crystal	space group	system	method	remark	result	experiment
AlPtLa$_{2}$	R3m	Sn dopant on an Al site, 1 in 8	AM05	-	DOS near E$_{F}$ (about ±0.4 eV) 0.779 states/eV per atom	-
Ru$_{4}$NbTi$_{3}$	P4/mmm	neutral B interstitial, 32-atom cell	BLYP	-	DOS near E$_{F}$ (about ±0.4 eV) 0.487 states/eV per atom	-
CuPd$_{2}$Sc(100) slab	I4/mmm	4.0 Å film	HSE06	-	DOS near E$_{F}$ (about ±0.2 eV) 0.407 states/eV per atom	-
GaAl5As3Sb3	Pmm2	-	DD-RSH-CAM	-	calculated largest gap near E$_{F}$ 1.379 eV; calculated HOMO-LUMO gap 1.379 eV	-
Cu$_{2}$MgSiS$_{4}$(100) slab	I$\bar{4}$2m	8.1 Å film	HSE06	-	valence band maximum below the vacuum level 6.28 eV	-
YLaSeS(11$\bar{2}$0) slab	R3m	8.0 Å film	mBEEF	-	DOS near E$_{F}$ (about ±0.2 eV) 0.654 states/eV per atom	-
In$_{3}$Zr$_{3}$Sc(0001) slab	P6$_{3}$/m	7.3 Å film	r²SCAN	-	E$_{surf}$ 1.26 J m-2	-
PtMnSe$_{2}$S$_{2}$	P2/m	-	HSE06	not the ground state	highest spin magnetic moment among all atomic sites 3.639 μB	-
Zr$_{5}$Te$_{6}$	P$\bar{3}$m1	-	PBEsol	-	DOS near E$_{F}$ (about ±0.4 eV) 0.592 states/eV per atom	-
Pt$_{4}$MgCa$_{2}$Ge$_{3}$	C222	neutral vacant Ca site, 30-atom cell, from the pure elements	HSE06	doubtful: it includes the strain energy of another functional's geometry	formation enthalpy 3.19 eV	-
MnAuCs$_{2}$Br$_{6}$	I4/mmm	neutral native Au interstitial, 30-atom cell	r²SCAN	-	total spin magnetic moment of the cell 13 μB; highest spin magnetic moment among all atomic sites 4.322 μB	-
CoIrSc$_{2}$(110) slab	Fm$\bar{3}$m	6.7 Å film	r²SCAN	-	DOS near E$_{F}$ (about ±0.2 eV) 0.715 states/eV per atom; spin polarization near the Fermi level -33.73 %; highest spin magnetic moment among all atomic sites 1.535 μB	-
Rh$_{4}$IrNb$_{5}$(110) slab	P4/mmm	6.0 Å film	PBEsol	-	E$_{surf}$ 2.77 J m-2	-
RbAgO2	Cmcm	P substituting for O, 1 in 16	r2SCAN+D4	-	total spin magnetic moment of the cell 1 μB; highest spin magnetic moment among all atomic sites 0.444 μB	-
CaAl$_{2}$O$_{4}$ (calcium monoaluminate)	P2$_{1}$/m	Pb dopant on an Al site (site 1 of 2), 1 in 8	AM05	doubtful: it includes the strain energy of another functional's geometry	energy of substitution 7.68 eV	-
beta-lithium alanate(001) slab	-	13.0 Å film	rev-vdW-DF2	-	calculated electronic band gap 4.39 eV	-
ZnAu$_{2}$Pt	P4mm	Al dopant on a Zn site, 1 in 8	HSE06	-	energy of substitution -1.02 eV	-
Rh$_{3}$ScB$_{4}$	P6$_{3}$/m	Mg dopant on a Sc site, 1 in 4	PBEsol	-	DOS near E$_{F}$ (about ±0.4 eV) 0.218 states/eV per atom	-
ordered Nb$_{3}$Te$_{0.5}$S$_{0.5}$	Pm$\bar{3}$	-	PET-OMAD-S (machine-learned potential)	-	elastic Debye temperature θ$_{D}$ 367.9 K	-
beta-gallium monosulfide	-	Sb dopant on a Ga site, 1 in 16	HSE06	-	calculated largest gap near E$_{F}$ 1.427 eV; calculated HOMO-LUMO gap 1.427 eV	undoped GaS (P63/mmc): band gap = 2.5 eV
Co2FeSi	Pm-3m	-	LDA	doubtful: it includes the strain energy of another functional's geometry	enthalpy of formation -0.34 eV/atom	Co2FeSi (Fm-3m): formation enthalpy = -154 kJ/mol, or -0.398 eV/atom (powder, 298 K, high-temperature direct synthesis calorimetry)
GaZnMg$_{14}$	P$\bar{6}$m2	-	r²SCAN	-	unit cell dimension a 6.256 angstrom; lattice parameter c 10.05 angstrom	-
Cu$_{2}$YbSi$_{2}$(100) slab	I4/mmm	3.9 Å film	r²SCAN	doubtful	DOS near E$_{F}$ (about ±0.2 eV) 1.658 states/eV per atom	-
TaMnRuGa	F-43m	neutral Ru-on-Ta antisite, 32-atom cell, from the pure elements	MACE-MPA-0 (machine-learned potential)	-	formation enthalpy 2.03 eV	-